| Crystal | Symmetry | System | Functional | Theoretical E_gap [eV] | lab value |
|---|---|---|---|---|---|
| ε-niobium nitride | - | - | r2SCAN meta-GGA | 0.00 | NbN (Fm-3m): band gap = 0 eV (a metal, no gap) |
| Li4Re4O7SeF16 | Pma2 | no spin | r²SCAN+rVV10 | 1.61 | - |
| Sr4AsCl5 | Immm | - | r²SCAN+rVV10 | 1.99 | - |
| LiHS | P4/nmm | - | r²SCAN+rVV10 | 3.10 | - |
| barium imide | Pnma | - | r2SCAN meta-GGA | 1.79 | - |
| InAlS3 (indium aluminum sulfide) | I41/amd | - | r2SCAN meta-GGA | 1.68 | - |
| K2NiF4-type Cs2CdCl4 | I4/mmm | - | DD-RSH-CAM with spin-orbit coupling | 6.81 | Cs2CdCl4 (Ruddlesden-Popper n=1, I4/mmm): optical gap = 4.91 eV (nanostructure, 11 nm, diffuse reflectance UV-vis) |
| Ti4B8H | Fmm2 | treated as non-magnetic | r2SCAN meta-GGA | 0.00 | - |
| IrPTe | Pbca | - | DD-RSH-CAM with spin-orbit coupling | 1.56 | - |
| SrAlH4I | P4/n | - | HSE06 hybrid DFT | 4.90 | - |
| rock-salt BaO | Fm-3m | - | evGW0 | 4.06 | band gap = 3.98 eV (NaCl structure, 2 K, direct, at X) |
| WSb2O6 | P21/c | - | r2SCAN meta-GGA | 0.78 | WSb2O6 (P-1): band gap = 2.42 eV (nanostructure, UV-vis absorption edge of a suspension) |
| TlScO2 (thallium scandium oxide) | R-3m | - | HSE06 hybrid DFT | 1.46 | - |
| NaAs4O6Br | P6/mmm | - | HSE06 hybrid DFT | 4.23 | - |
| Cu3Au-type ZrIr3 | - | - | GGA-PBE | 0.00 | - |
| HfSnS4 | P-3m1 | - | HSE06 hybrid DFT | 1.91 | - |